r²SCAN run on TlAuLa₂ [Amm2, No. 38] finished: formation energy per atom = -0.66 eV/atom
r2SCAN+rVV10 run on Mg₃Ge₂H₆Cl₈ [P3̄, No. 147] finished: formation energy per atom = -1.16 eV/atom
r2SCAN+rVV10 run on Al(OH)F₂·H₂O [C2/m, No. 12] finished: formation energy per atom = -2.26 eV/atom
HSE run on BeCu₂S₂ [I4̄2d, No. 122] finished: formation energy per atom = -0.60 eV/atom
r2SCANh run on KLi2NbO4 [P3121] finished: formation energy per atom = -2.51 eV/atom
GGA-PBE run on Ga₂V₅Ge [I4/mcm, No. 140], non-spin-polarized finished: formation energy per atom = -0.24 eV/atom
r2SCAN+rVV10 run on NbCuTe₂ [P6₃mc, No. 186] finished: formation energy per atom = -0.33 eV/atom
r²SCAN run on CaMnO4 [I41/amd] finished: formation energy per atom = -2.15 eV/atom
GGA-PBE run on LiHfOsBi [F-43m] finished: formation energy per atom = -0.16 eV/atom
r²SCAN run on ZnMo₂N [P3̄m1, No. 164] finished: formation energy per atom = -0.24 eV/atom
r2SCAN+rVV10 run on Hf₄B₄Bi₃ [P3̄m1, No. 164] finished: formation energy per atom = -0.59 eV/atom
GGA-PBE run on Al₈Ir₄Sc [I4/mmm, No. 139] finished: formation energy per atom = -0.73 eV/atom
r2SCAN+U run on NaCrTi2O6 [Cmmm] finished: formation energy per atom = -2.70 eV/atom
HSE run on Lu3TaO4N2 [P1] finished: formation energy per atom = -2.84 eV/atom
rev-vdW-DF2 run on Pt₂SeBr₂ [I4̄m2, No. 119] finished: formation energy per atom = -0.23 eV/atom
r²SCAN run on zinc aluminum selenide [Pm, No. 6] finished: formation energy per atom = -0.94 eV/atom
GGA-PBE run on ReMnSr₂O₆ [I4/mmm, No. 139] finished: formation energy per atom = -2.19 eV/atom
r²SCAN run on Ni3TeO6 [R-3] finished: formation energy per atom = -1.17 eV/atom [expt.: Ni3TeO6 (R3): formation enthalpy = -1265 kJ/mol (powder, 298 K, transpiration vapour pressure)]
r2SCAN+rVV10 run on MgY₂Ag₂Te₅ [R3m, No. 160] finished: formation energy per atom = -1.04 eV/atom
GGA-PBE run on Mn₂MgLiTe₄ [I4̄2m, No. 121] finished: formation energy per atom = -0.41 eV/atom
r²SCAN run on Tc3Ru [P63/mmc] finished: formation energy per atom = -0.05 eV/atom
r²SCAN run on CaHgSe₂O₆ [P2₁/c, No. 14] finished: formation energy per atom = -1.36 eV/atom
r²SCAN run on Mg2NbN3 [P-3m1] finished: formation energy per atom = -1.02 eV/atom
HSEsol run on BaBeSi2Te6 [P1] finished: formation energy per atom = -0.46 eV/atom